Crystal, Space group, Case, experiment, Functional, Remark, Result
trigonal ZnIrBr6, No. 143, -, -, SG4, doubtful: it includes the strain energy of another functional's geometry, energy relative to the R-3 ordering -7.906 meV per atom
XeF3, P21/c, -, -, r2SCAN+D3(BJ), -, atomic volume 18.3 Å3/atom
PdNb2Se6, -, 2D slab, -, r2SCAN meta-GGA, -, mean nearest-neighbor separation 2.531 Å; thickness between the outermost atoms 3.877 Å; lattice parameter a 3.402 Å; lattice constant b 19.03 Å; avg. NN distance at the Se site (3 neighbors) 2.601 Å
cubic double perovskite ScPb2TaO6, -, at p = 6 GPa, ScPb2TaO6 (Fm-3m) at ambient pressure: a = 8.136 Å (powder X-ray diffraction), HSE06 hybrid DFT, -, lattice parameter a 8.043 Å; ρ 9.398 g/cc; mean nearest-neighbor separation 2.150 Å; minimum nearest-neighbour distance for Pb 2.844 Å
AuCu5Sn6, C2/m, +4.5% shear strain between [001] and [010], -, DFT (PBEsol), -, N(E) within ~0.4 eV of E_F 0.354 states/eV per atom; σ_shear 1.069 GPa
tetragonal ZnAl2SiN4, No. 121, in the unit cell of ZnAl2GeN4, -, optPBE-vdW, -, calculated E_g (direct) 3.345 eV
orthorhombic K2CoTe2, No. 72, ferromagnetic order, -, BLYP, -, N(E) within ~0.4 eV of E_F 0.788 states/eV per atom; spin polarization near E_F -61.10 %; largest atomic spin magnetic moment 2.072 μB
trigonal NbTaSi3C5, No. 156, -, -, vdW-DF-C09, doubtful: it includes the strain energy of another functional's geometry, enthalpy of formation -0.03 eV atom⁻¹